Simulation summary

PtGe2 [Pnnm] was studied in DFT (LDA) (remark: doubtful: it includes the strain energy of another functional's geometry), where its ΔEf equals -0.38 eV/atom. A neutral missing aluminum atom (next to 8 Al and 4 Mg) in orthorhombic Al3Mg [Cmmm] (simulation box of 32 atoms) was studied in DFT-PBEsol, where its average outward displacement of the defect's nearest neighbors equals -0.022 Å and its maximum host-atom displacement equals 0.083 Å. The (010) surface of NbW4 [Fmmm] (9.0 Å film) was studied in DFT-PBEsol, where its average DOS within approximately ±0.2 eV of the Fermi level equals 0.701 states/eV per atom. Within r2SCAN0, a (11-20)-oriented rhombohedral Pb4S2SeTe surface [R3m] (4.4 Å thick) is found to have a theoretical VBM–CBM gap of 2.98 eV. a (11-20)-oriented rhombohedral Pt2Ti2GeSi surface [R3m] (4.2 Å thick) was studied in DFT (LDA), where its work function φ equals 4.24 eV. Within DFT-PBEsol, a nitrogen-for-carbon substitution (next to 4 Si) in trigonal HfSiC2 [P3m1] (6.25% N doping) is found to have a theoretical largest energy gap near the Fermi level of 0.868 eV and a theoretical HOMO-LUMO gap of 0.000 eV. Within PET-OMat-S (machine-learned potential), trigonal BiSn2Cu3 [P-3m1] is found to have a bulk modulus K of 67 GPa. A freestanding sheet of orthorhombic Sb4S3Se3 [Pmn2_1] (1 layer thick) was studied in DFT (LDA) (remark: doubtful), where its CBM depth below vacuum equals 4.66 eV. Within DFT-PBE, a (110)-oriented tetragonal K2Cs3Cl5 surface [P4/mmm] (5.7 Å thick) is found to have an ionisation energy of 5.46 eV. Within DFT-PBE, rhombohedral Ga3InAs2Sb2 [R3m] is found to have an average DOS within approximately ±0.4 eV of the Fermi level of 0.051 states/eV per atom. Within DFT (LDA), rhombohedral InGeSbTe4 [R3m] is found to have a V/N of 28.6 Å3/atom. Within DFT-PBEsol, a neutral missing silicon atom in 3R-CaSi2 [R-3m] (48-atom supercell at -1.2% (0001) epitaxial strain) is found to have an average DOS within approximately ±0.4 eV of the Fermi level of 0.295 states/eV per atom. Within DFT-r2SCAN, a (110)-oriented slab of LaC2 (thickness ≈ 14 Å, Ce substituted for the outermost La) is found to have a theoretical VBM–CBM gap of 0.00 eV. A neutral missing nitrogen atom (site 2 of 6) in trigonal Ga2InN3 [P3m1] (36-site supercell, all Δμ = 0 relative to the elemental phases) was studied in PET-OMat-S (machine-learned potential), where its formation enthalpy equals 2.71 eV. Within PBEsol+D3(BJ), a zinc-for-aluminum substitution in trigonal AlBaSiH [P3m1] (1 in every 9, with +0.5% equibiaxial strain parallel to (0001) in the ordered crystal's frame) is found to have a theoretical largest energy gap near the Fermi level of 0.657 eV and a theoretical HOMO-LUMO gap of 0.000 eV. Within DFT-PBE, a (010)-oriented monoclinic Ni2CoFe3 surface [C2/m] (7.2 Å thick) is found to have a mean nearest-neighbor separation of 2.448 Å, a geometric slab thickness excluding atomic radii of 5.424 Å and a shortest interatomic distance d_min of 2.421 Å. In4AlAs2Sb3 [R3m] was studied in HSEsol, where its theoretical VBM–CBM gap equals 0.00 eV. N substituting for O (site 1 of 3) in GeSi3O8 [C2/m] (12.5% N) was studied in DFT-HSE06, where its theoretical largest energy gap near the Fermi level equals 2.565 eV, its theoretical HOMO-LUMO gap equals 2.512 eV, its total spin moment per cell equals 1 μB and its maximum local spin moment equals 0.605 μB. Within rVV10, a freestanding sheet of 1T-TaS2 (2 monolayers) is found to have a cleavage energy Ecl of 0.49 J/m^2. A freestanding sheet of Janus SnSSe (4 monolayers) was studied in r2SCAN+D3(BJ), where its theoretical VBM–CBM gap equals 0.74 eV. When SnSSe (alloy, P-3m1) is measured, the band gap is 1.59 eV (nanostructure, diffuse reflectance). Within revPBE, a (11-20)-oriented rhombohedral Hf4CN3 surface [R-3m] (4.8 Å thick) is found to have a work function φ of 2.95 eV. Within DFT (LDA), a (10-10)-oriented hexagonal InSc2 surface [P6_3/mmc] (4.3 Å thick) is found to have an average DOS within approximately ±0.2 eV of the Fermi level of 1.498 states/eV per atom. L12 PtNi3 [Pm-3m] was studied in PW91, where its theoretical VBM–CBM gap equals 0.00 eV. a (110)-oriented CsCl-type FeCo surface (12.1 Å thick) was studied in LDA (VWN) (remark: doubtful: it includes the strain energy of another functional's geometry), where its specific surface energy equals 2.79 J/m^2. Within MACE-MPA-0 (machine-learned potential), a neutral missing silver atom (site 5 of 5) in hexagonal InAg4 [P-6m2] (40-atom supercell, In-rich conditions) is found to have a formation enthalpy of 0.82 eV. a (10-10)-oriented hcp Ir surface (14.1 Å thick) was studied in vdW-DF-C09, where its work function φ equals 5.26 eV. Experimentally, Ir (fcc, Fm-3m) has a work function of 5.27 eV (298 K). Within DFT-PBE, monoclinic Ga2Al3P4Sb [Cm] is found to have a D_calc of 3.445 g/cm³, a mean nearest-neighbor separation of 2.411 Å, a unit-cell edge length a of 20.76 Å, a lattice constant b of 3.992 Å, a lattice parameter c of 5.630 Å and a conventional unit-cell parameter β of 105.7 °. Within PW91, a magnesium-for-indium substitution in ZB InAs (25% Mg doping) (remark: doubtful) is found to have a total spin moment per cell of 0.344 μB and a maximum local spin moment of 0.039 μB. Within DFT-PBE, rhombohedral SnPbSSe [R3m] is found to have a V/N of 27.6 Å3/atom. monoclinic SnGeS4 [P2/m] was studied in DFT (LDA) (remark: doubtful), where its electron effective mass equals 0.49 m0. An iodine-for-sulfur substitution (site 2 of 2) in monoclinic Cd5S2SeTe2 [Cm] (1 in every 6 substituted) was studied in DFT (LDA), where its theoretical HOMO-LUMO gap equals 0.000 eV. A neutral N interstitial in D022 VAl3 [I4/mmm] (36-atom cell) was studied in DFT (LDA), where its average DOS within approximately ±0.4 eV of the Fermi level equals 0.372 states/eV per atom.